DFT results

Q: What does DFT-LDA give for cesium tetrathioarsenate [I-43m, cubic]?
A: The volume is 33 Å³/atom.

Q: What does DFT-LDA give for Mg2ScHg [I4/mmm]?
A: The density of states within about 0.2 eV of the Fermi level is 0.422 states/eV per atom.

In experiments on C18H8N4O2 (C2/m), the volume is 10.04 Å³/atom (296 K, diffraction).
Task: estimate the rVV10 result for C18H8N4O2 [C2/m, monoclinic].
Answer: volume 10 Å³/atom

Task: estimate the r2SCAN+D4 result for C18H10Cl2O2Te2 [P2_1/c, monoclinic].
Answer: hole mass (harmonic mean over directions) 3.017 m_e

Task: estimate the r2SCAN+D3(BJ) result for C8H14O4 [P1, triclinic] (P = 2 GPa).
Answer: computed band gap 5.5 eV

Task: estimate the DFT-LDA result for dicalcium nitride [R-3m, rhombohedral].
Answer: density of states within about 0.2 eV of the Fermi level 0.306 states/eV per atom and mean Fermi velocity 4.515 10⁵ m/s

Task: estimate the DFT (PBEsol) result for K2NaFeBr6 [Fm-3m, cubic] (remark: not the ground state).
Answer: net magnetic moment 0.5 μB/atom

Q: What does DFT (PBEsol) give for NaLuRhSb [F-43m, cubic]?
A: The volume is 19 Å³/atom.

Task: estimate the HSE06+D3(BJ) result for C4H12Br2CuN20 [P4nc, tetragonal].
Answer: volume 11 Å³/atom

Q: What does DFT (PBEsol) give for Rb2MnBr4 [Fmmm, orthorhombic] (-1% uniaxial deformation along [001]) (remark: doubtful)?
A: The mean electron effective mass is 4.71 m_e.

Q: What does HSE06+D3 give for RhTeCl [C2/m]?
A: The shortest distance from Cl to its first shell of neighbours is 2.503 Å and the longest distance from Cl to its first shell of neighbours is 2.519 Å.

Task: estimate the r2SCAN+D4 result for C8H6Se2 [P2_1/c, monoclinic].
Answer: computed band gap 2.5 eV

Task: estimate the MN15-L result for Fe6PtNi2 [P-3m1].
Answer: net magnetic moment 2.2 μB/atom

Q: What does DFT (r2SCAN) give for Cd2Y3 [P4/mmm, tetragonal] (P = 6 GPa)?
A: The density of states within about 0.2 eV of the Fermi level is 1.030 states/eV per atom.

Task: estimate the rVV10 result for C3H12TlN [R3m, rhombohedral] (P = 3 GPa) (remark: doubtful).
Answer: hole mass (harmonic mean over directions) 1.002 m_e

Task: estimate the DFT (r2SCAN) result for Hf4InC2Sb [P-6m2, hexagonal].
Answer: computed band gap 0.0 eV